With HSE06@PBE, we obtain for MoSeTe in C2/m, No. 12 a computed minimum vertical band gap of 1.369 eV.
With HSE06@PBE, we obtain for Ge5SiP6 in Cm, No. 8 a computed minimum vertical band gap of 0.903 eV.
With PBE+D3, we obtain for a free-standing 2D crystal of GaS in R-3m, No. 166 (2 layers) a computed minimum vertical band gap of 2.005 eV. When GaS (3-layer polytype, R-3m) is measured, the band gap is 2.55 eV (film, room-temperature photoluminescence).
Calculations on the (1 1 0) face of anatase (TiO2) (6.7 Å film) with DFT-HSE06 yield a computed minimum vertical band gap of 3.691 eV. Experiment gives bulk TiO2 (anatase, I41/amd) a smallest direct gap of 3.98 eV (experiment quoted from earlier work).